With r²SCAN, we obtain for Cs<sub>6</sub>B<sub>2</sub>SO<sub>5</sub> (Pm, monoclinic) a static dielectric constant ε<sub>0</sub> of 5.

With r²SCAN, we obtain for Sc<sub>3</sub>Tl<sub>2</sub>InS<sub>6</sub> (C2/m, monoclinic) a density ρ of 5.099 g/cm³, an average distance from each atom to its closest neighbor of 2.743 Å, a cell parameter a of 6.552 Å, a lattice parameter b of 11.35 Å, a unit-cell parameter c of 7.767 Å and a conventional unit-cell parameter β of 106.3 deg.

With PBEsol, we obtain for CsCdP (P4/nmm, tetragonal) a lowest zone-center optical phonon frequency (negative if imaginary) of 57.83 cm⁻¹.

Calculations on CaPd<sub>2</sub>AgZn<sub>2</sub> (P-3m1, trigonal) with r²SCAN+rVV10 yield a N(E) within ~0.2 eV of E<sub>F</sub> of 0.374 states/eV per atom.

With PBEsol, we obtain for La2GaAl2Ge (P-6m2) a lowest zone-center optical phonon frequency (negative if imaginary) of 43.40 cm⁻¹.

With r²SCAN, we obtain for Ag<sub>2</sub>LiGaF<sub>6</sub> (Fm-3m, cubic) an effective mass of electrons of 0.47 mₑ.

Calculations on Cd<sub>3</sub>SbBr<sub>2</sub>Cl (Pm, monoclinic) with PBEsol yield an average volume per atom of 37 Å³/atom.

Calculations on Sr<sub>2</sub>Ag<sub>3</sub> (Immm, orthorhombic) (on the lattice of Sr2Pd3) with HSE06 yield a theoretical bandgap energy of 0.0 eV.

Calculations on Sb<sub>2</sub>O<sub>3</sub> (P2<sub>1</sub>/c, monoclinic) (-2.4% biaxial strain in the (010) plane) with PET-OMat-S+D3(BJ) (machine-learned potential) yield an energy relative to the unstrained structure of 6.426 meV atom⁻¹ and an average of the two in-plane principal stresses (tension taken as positive) of -2.687 GPa.

Calculations on NaTaN<sub>2</sub> (I-42d, tetragonal) with MS-B86bl yield an effective mass of electrons of 0.72 mₑ.

With MACE-MPA-0 (machine-learned potential), we obtain for NiPt<sub>5</sub>Fe<sub>2</sub> (I4/mmm, tetragonal) (-2.4% biaxial strain in the (001) plane) (remark: without LO-TO splitting) a highest optical phonon frequency at Γ of 237 cm⁻¹.

Experimentally, unstrained Pd (Fm-3m) has a volume of 14.71 Å³/atom (diffraction). With rSCAN, we obtain for Pd (Fm-3m) (+0.8% uniaxial strain along [111]) an average volume per atom of 15 Å³/atom.

Calculations on PtAuAgZn (P4mm, tetragonal) with HSE06 yield a N(E) within ~0.2 eV of E<sub>F</sub> of 0.224 states/eV per atom, an average electron speed at the Fermi level of 12.43 10⁵ m/s, a Hill-averaged shear modulus G<sub>H</sub> of 44.17 GPa, a polycrystalline Young's modulus (Hill) of 119.7 GPa, a c<sub>11</sub> of 213.3 GPa and a c<sub>12</sub> of 84.80 GPa.

Calculations on Zr<sub>4</sub>N<sub>3</sub> (Cmmm, orthorhombic) (on the lattice of Ti4N3) with r²SCAN yield a theoretical bandgap energy of 0.0 eV.

Calculations on Hf<sub>2</sub>PbGeO<sub>8</sub> (Cmm2, orthorhombic) with PBEsol yield a lowest zone-center optical phonon frequency (negative if imaginary) of 69.49 cm⁻¹.

Measurements on VSi2 (P6422) find a resistivity of 59.6 μΩ cm (CrSi2 type, single crystal, in the basal plane, 298 K) and a resistivity of 34.13 μΩ cm (single crystal, along c, 293 K). With r²SCAN, we obtain for hexagonal VSi<sub>2</sub> a 300 K lattice-scattering resistivity in the basal plane of 68.63 uOhm cm, a phonon-limited electrical resistivity ρ<sub>c</sub> at 300 K of 32.90 uOhm cm, a total EPC strength λ of 0.404 and an electron mean free path λ (300 K) of 4.328 nm.

Calculations on BiSCl (P3m1, trigonal) with rVV10 (remark: without LO-TO splitting) yield a highest optical phonon frequency at Γ of 254 cm⁻¹.

With HISS+SOC, we obtain for YLuAl6 (P-6m2) a theoretical bandgap energy of 0.0 eV.

With r²SCAN, we obtain for chalcopyrite AgInS<sub>2</sub> (I-42d, tetragonal) (-4.5% biaxial strain in the (001) plane) a (001) out-of-plane strain of 6.674 %.

With r²SCAN, we obtain for VRh<sub>2</sub>Ga (Fm-3m, cubic) a density ρ of 9.848 g/cm³, an average distance from each atom to its closest neighbor of 2.615 Å, a cell parameter a of 6.039 Å and a ⟨d<sub>NN</sub>⟩ (Rh site, 8-fold coordination) of 2.615 Å.

Calculations on infinite-layer SrCuO2 (P4/mmm) (-0.8% biaxial strain in the (001) plane) with r²SCAN yield an average volume per atom of 13 Å³/atom.

Calculations on GeSi3O8 (Cmmm) with PBEsol yield a theoretical E<sub>g</sub> (direct) of 3.865 eV.

With PET-OMat-S+D3(BJ) (machine-learned potential), we obtain for In4PAsSb2 (Pmm2) (+0.5% biaxial strain in the (001) plane) (remark: without LO-TO splitting) a highest optical phonon frequency at Γ of 276 cm⁻¹.

Calculations on PtZr<sub>2</sub>S<sub>3</sub>Te<sub>3</sub> (Cm, monoclinic) with r²SCAN+D3(BJ) yield a formation energy of -1.1 eV per atom.